As measured, CaO3Sn (Pnma) has an ionisation energy of 8.305 eV (film, 12 nm, in situ UPS).
Q: What does r2SCAN+rVV10 give for the ilmenite-type CaO3Sn(11-20) surface (slab thickness = 8.3 Å)?
A: The ionization potential (IP) is 6.54 eV.

Task: estimate the PBEsol+D3(BJ) result for a 2D form of AsCuO2 in P-1 (2 layers thick).
Answer: ionization potential (IP) 4.62 eV